Simulation summary

CdMn2O4 (I4_1/a) | r²SCAN+U | magnetization M 1.14 μB per atom
Tl2CrO4 (C2/m), no spin | GGA-PBE | volume 19.8 Å³ per atom [experiment: Tl2CrO4 (Pnma): volume 17.91 Å³/atom (diffraction)]
U2Cu3Al (P6_3/mmc) | r²SCAN | heat of formation -0.06 eV atom⁻¹
Na5Cu3Au2O10 (C2/m) | HSE | calculated minimum vertical gap between the valence and conduction bands 2.43 eV